HoNiSi in Pnma by DFT (PBE) (remark: 4f moments left out) => magnetic moment 0.00 Bohr magnetons per atom
ordered Sr$_{0.5}$Ca$_{0.5}$Al$_2$ in F$\bar{4}$3m by DFT (r2SCAN) => magnetic moment 0.00 Bohr magnetons per atom
hypochlorous acid in P2$_1$2$_1$2$_1$ by rev-vdW-DF2 => magnetic moment 0.00 Bohr magnetons per atom
CeCrOsO$_6$ in P2$_1$/c by r2SCAN+U => magnetic moment 0.00 Bohr magnetons per atom
LiBaAsP$_6$ in P2$_1$/m by DFT (r2SCAN) => magnetic moment 0.00 Bohr magnetons per atom
LaAuO2 in Pnnm by DFT (r2SCAN) => magnetic moment 0.00 Bohr magnetons per atom
B$_3$AsS$_2$ in R3m by DFT (r2SCAN) => magnetic moment 0.00 Bohr magnetons per atom
α-pentatantalum trisilicide in I4/mcm by DFT (r2SCAN) => magnetic moment 0.00 Bohr magnetons per atom
MgNiTc$_2$O$_6$ in R$\bar{3}$ by r2SCAN+U (remark: the magnetic order is undecided) => magnetic moment 0.20 Bohr magnetons per atom
NiTa$_2$N$_2$ in I4/mmm by DFT (r2SCAN) => magnetic moment 0.00 Bohr magnetons per atom
sodium ferrite in I$\bar{4}$2d by DFT (PBE) => magnetic moment 0.00 Bohr magnetons per atom [experiment: NaFeO2 (R-3m): saturation moment per atom = 1.25 μB (in a saturating field, pulsed-field magnetization to 25 T)]
LiFeF$_4$ in C2 by r2SCAN+U => magnetic moment 0.00 Bohr magnetons per atom